{"compound": "TaWMoP₃", "space_group": "R3, rhombohedral", "method": "PBE", "volume per atom [Å³ per atom]": 15.0}
{"compound": "Mn₂AuZn", "space_group": "P4/mmm, tetragonal", "system": "-2.25% uniaxial strain along [001]", "method": "CHGNet 0.3.0 (machine-learned potential)", "volume per atom [Å³ per atom]": 15.7}
{"compound": "PtNiAl₃", "space_group": "P3m1, trigonal", "system": "-0.5% biaxial strain in the (11-20) plane", "method": "PET-OMat-S (machine-learned potential)", "volume per atom [Å³ per atom]": 15.0}
{"compound": "InLiO", "space_group": "P4/mmm", "method": "PBEsol", "volume per atom [Å³ per atom]": 13.2}
{"compound": "TaNbC", "space_group": "P3m1, trigonal", "method": "PBE", "volume per atom [Å³ per atom]": 14.1}
{"compound": "Pt₈GeSi₇", "space_group": "Pm, monoclinic", "system": "-2.25% biaxial strain in the (010) plane", "method": "PET-OMat-S (machine-learned potential)", "volume per atom [Å³ per atom]": 15.2}
{"compound": "Ta₂NbP₃", "space_group": "P6̄, hexagonal", "method": "r²SCAN", "volume per atom [Å³ per atom]": 17.9}
{"compound": "PdSeS", "space_group": "Pca2₁, orthorhombic", "system": "+0.75% biaxial strain in the (001) plane", "method": "rVV10", "volume per atom [Å³ per atom]": 21.6}
{"compound": "GeHf₅N₈", "space_group": "I4̄, tetragonal", "system": "-1.5% biaxial strain in the (001) plane", "method": "PET-OMat-S (machine-learned potential)", "volume per atom [Å³ per atom]": 14.8}
{"compound": "Mg₂CdCu₃O₆", "space_group": "R32, rhombohedral", "method": "MACE-MPA-0 (machine-learned potential)", "volume per atom [Å³ per atom]": 11.9}
{"compound": "Ge2TiSbTe5", "space_group": "P3m1", "system": "-3% uniaxial strain along [11-20]", "method": "rev-vdW-DF2", "volume per atom [Å³ per atom]": 27.9}
{"compound": "Ca3Ga8", "space_group": "Immm", "system": "-1% biaxial strain in the (001) plane", "method": "PBEsol", "volume per atom [Å³ per atom]": 20.4}
{"compound": "Cs2PbSnBr6", "space_group": "I4/mmm", "method": "PBEsol", "volume per atom [Å³ per atom]": 39.5}
{"compound": "NaSrCoF₆", "space_group": "P1, triclinic", "method": "PBE+U", "volume per atom [Å³ per atom]": 15.2}
{"compound": "Cd₃SeTe₂", "space_group": "P3m1, trigonal", "system": "-1.2% uniaxial strain along [0001]", "method": "bond-order (force field)", "volume per atom [Å³ per atom]": 31.6}
{"compound": "PbSn₂SSe₂", "space_group": "P3̄m1, trigonal", "system": "-2.4% biaxial strain in the (11-20) plane", "method": "optB86b-vdW", "volume per atom [Å³ per atom]": 26.0}
{"compound": "cubic perovskite lead titanium oxide", "system": "started as Pm-3m", "method": "MS2", "volume per atom [Å³ per atom]": 12.1, "experimental value": "PbTiO3 (P4mm): volume = 12.67 Å³/atom (158 K, diffraction)"}
{"compound": "Sn₂Sc₂Se₅", "space_group": "Cm, monoclinic", "method": "PET-OMat-S (machine-learned potential)", "volume per atom [Å³ per atom]": 26.7}
{"compound": "TlGaBi₂", "space_group": "P3m1, trigonal", "method": "PET-OMat-S (machine-learned potential)", "volume per atom [Å³ per atom]": 38.4}
{"compound": "In₂Ga₃N₅", "space_group": "C2, monoclinic", "method": "PET-MAD-S 1.6+D3(BJ) (machine-learned potential)", "volume per atom [Å³ per atom]": 12.8}
{"compound": "Sc₂InAlO₆", "space_group": "R3, rhombohedral", "system": "-2% biaxial strain in the (0001) plane", "method": "r²SCAN", "volume per atom [Å³ per atom]": 10.8}
{"compound": "Hf₃Se₂S₄", "space_group": "P1̄, triclinic", "method": "r2SCAN+D3(BJ)", "volume per atom [Å³ per atom]": 23.3}
{"compound": "NbTi₃Si₈", "space_group": "Pmm2, orthorhombic", "system": "-1% uniaxial strain along [100]", "method": "PET-OMat-S (machine-learned potential)", "volume per atom [Å³ per atom]": 14.5}
{"compound": "MgInGaSnN₄", "space_group": "Pm, monoclinic", "method": "r²SCAN", "volume per atom [Å³ per atom]": 13.6}